{"formula": "ordered Hg₀.₅Zn₀.₅Te(112̄0) surface", "sg": "R3m", "case": "t_film = 4.5 Å", "xc": "PBE", "E_vac − E_CBM [eV]": 3.64}
{"formula": "TaW₃(010) surface", "sg": "Cmmm", "case": "t_film = 9.0 Å", "xc": "vdW-DF-C09", "theoretical E_gap [eV]": 0.00}
{"formula": "ordered Ge₀.₅Si₀.₅O₂(100) surface", "sg": "P4̄2₁m", "case": "t_film = 8.7 Å", "xc": "PBEsol", "remark": "doubtful: it includes the strain energy of another functional's geometry", "E_surf [J/m^2]": 1.16}
{"formula": "TiPtSi", "sg": "Pnma", "case": "(010) surface, 7.6 Å film", "xc": "PBEsol", "theoretical E_gap [eV]": 0.00}
{"formula": "Hf3WSi8", "sg": "Amm2", "case": "Ta substituting for Hf (site 2 of 2), 1 in 12", "xc": "r2SCAN", "remark": "doubtful: the cells may differ in a second way, such as a distortion that only some of them made, so their differences needn't come from the stated change", "density of states within about 0.4 eV of the Fermi energy [states/eV per atom]": 0.344}
{"formula": "RuPdGe2", "sg": "Pmn21", "case": "(010) surface, 11.6 Å film", "xc": "r2SCAN", "electron work function [eV]": 4.80}
{"formula": "Sn₂GeSe₆", "sg": "C2/m", "case": "two-dimensional (2D) nanosheet, layer number N = 1", "xc": "LDA", "E_vac − E_CBM [eV]": 5.49}
{"formula": "InGaSSe", "sg": "R3m", "xc": "LDA", "remark": "without LO-TO splitting", "highest optical phonon frequency at Γ [cm⁻¹]": 297}
{"formula": "PbSnSSe", "sg": "R3m", "xc": "PBEsol", "lattice parameter a [Å]": 4.179, "cell length c [Å]": 20.48, "volumetric mass density [g/cm^3]": 7.027, "average nearest-neighbor distance [Å]": 2.919, "avg. distance from Se to its 6 NNs [Å]": 2.997}
{"formula": "VN", "sg": "P6₃/mmc", "case": "substitutional S impurity at the N site (S_N), S doping level: 5.56%", "xc": "r2SCAN", "lattice parameter a [Å]": 2.779, "cell length c [Å]": 5.312, "average bond length at the dopant site (6 nearest neighbors) [Å]": 2.239, "ΔV/V (per-atom volumes) [%]": 3.020}
{"formula": "Pb2ZrTiO6", "sg": "P4mm", "xc": "r²SCAN0", "theoretical E_gap [eV]": 4.74}
{"formula": "ordered GaTe₀.₅Se₀.₅", "sg": "R3m", "case": "two-dimensional (2D) nanosheet, 2-layer slab", "xc": "HSE06@PBE", "remark": "doubtful", "E_vac − E_CBM [eV]": 3.55}
{"formula": "P-AuBr", "case": "two-dimensional (2D) nanosheet, layer number N = 1", "xc": "PBE+D3(BJ)", "m_h* (harmonic average over directions) [mₑ]": 0.543}
{"formula": "ordered GaP₀.₄As₀.₆(100) surface", "sg": "Imm2", "case": "t_film = 3.9 Å", "xc": "PBEsol+D3(BJ)", "E_vac − E_CBM [eV]": 3.69}
{"formula": "MoGeSi(100) surface", "sg": "Cmmm", "case": "t_film = 9.3 Å", "xc": "PBE", "average nearest-neighbor distance [Å]": 2.575, "slab thickness between the outermost nuclei [Å]": 7.277, "shortest interatomic distance [Å]": 2.517}
{"formula": "Ti₂HfCN₂", "sg": "Imm2", "case": "substitutional Mn impurity at the Ti site (Mn_Ti) (site 2 of 2), 1 out of 10", "xc": "PET-OMat-S (machine-learned potential)", "ΔE_sub [eV]": 3.08}
{"formula": "As₂Te₃", "sg": "C2/m", "case": "neutral Te-site vacancy (V_Te) (site 1 of 3), 30 atoms/cell", "xc": "optB88-vdW", "remark": "doubtful", "theoretical E_gap (HOMO-LUMO) [eV]": 0.025}
{"formula": "Ni₂MnGa(100) surface", "sg": "I4/mmm", "case": "t_film = 5.6 Å", "xc": "r2SCAN", "magnetization M [μB per atom]": 1.15}
{"formula": "HfZr₂CN₂", "sg": "Immm", "xc": "PET-MAD-S 1.6 (machine-learned potential)", "bulk elastic modulus [GPa]": 205}
{"formula": "RbGa₃", "sg": "F222", "case": "substitutional Sn impurity at the Ga site (Sn_Ga) (4-fold site), 1 out of 18", "xc": "PBE", "ΔE_sub [eV]": 0.32}
{"formula": "ordered In₀.₈Al₀.₂P", "sg": "R3m", "xc": "PBE+D4", "theoretical max. energy gap near E_F [eV]": 0.909, "theoretical E_gap (HOMO-LUMO) [eV]": 0.909, "experiment": "In0.8Al0.2P (P63mc): band gap 1.8 eV (nanostructure, 300 K, broad cathodoluminescence peak assigned to the shell)"}
{"formula": "InGaZnO₄", "sg": "R3m", "case": "substitutional Sb impurity at the Zn site (Sb_Zn), 1 out of 4", "xc": "PBE", "lattice parameter a [Å]": 3.393, "cell length c [Å]": 26.89, "average bond length at the dopant site (4 nearest neighbors) [Å]": 2.208, "ΔV/V (per-atom volumes) [%]": 4.835}
{"formula": "Ge(001) surface", "sg": "Cmcm", "case": "hydrogen-terminated film, 6.6 Å thick", "xc": "PBE", "ionization energy [eV]": 3.95}
{"formula": "Bi₃SbSe₃Te₃", "sg": "Cm", "case": "two-dimensional (2D) nanosheet, 2-layer slab", "xc": "r²SCAN+D3(BJ)", "average nearest-neighbor distance [Å]": 2.909, "geometric thickness (center to center of the outermost atoms) [Å]": 17.48, "average interlayer spacing [Å]": 10.13}